Calculations on Tl2LiAgIBrCl2 (space group Pmm2) with HSE06 hybrid DFT yield a cell volume per atom of 30.9 Å3/atom.
Calculations on TaWMo2P4 (space group P3m1) with r2SCAN meta-GGA yield a cell volume per atom of 14.8 Å3/atom.
Calculations on Mn2Fe3Co2 (space group C2/m) with MEAM (force field) yield a cell volume per atom of 11.7 Å3/atom.
With vdW-DF-cx, we obtain for Ir4PtCu (space group Amm2) a cell volume per atom of 14.0 Å3/atom.
Calculations on YNiAl2 (space group Cmcm) with DFT (PBEsol) yield a cell volume per atom of 17.4 Å3/atom.
Calculations on Ti2NbRu3 (space group P4/mmm) with SevenNet-l3i5 (machine-learned potential) yield a cell volume per atom of 15.1 Å3/atom.
Calculations on BaSrW2O8 (space group I-4m2) with HSE06 hybrid DFT yield a cell volume per atom of 18.3 Å3/atom.
With r2SCAN meta-GGA, we obtain for RuSn4 (space group Ccce) a cell volume per atom of 24.0 Å3/atom.
With PET-MAD-S 1.6 (machine-learned potential), we obtain for Cu2Au2InSb (space group Imm2) a cell volume per atom of 18.0 Å3/atom.
Calculations on GaS (space group I4/mcm) with DFT-LDA yield a cell volume per atom of 19.2 Å3/atom. Measurements on GaS (P63/mmc) find a volume of 21.57 Å³/atom (diffraction).
With r2SCAN meta-GGA, we obtain for ScAlN2 (space group P3m1) a cell volume per atom of 12.4 Å3/atom.
Calculations on Ca4Pt2Pd (space group R-3m) with HSE06 hybrid DFT yield a cell volume per atom of 24.5 Å3/atom.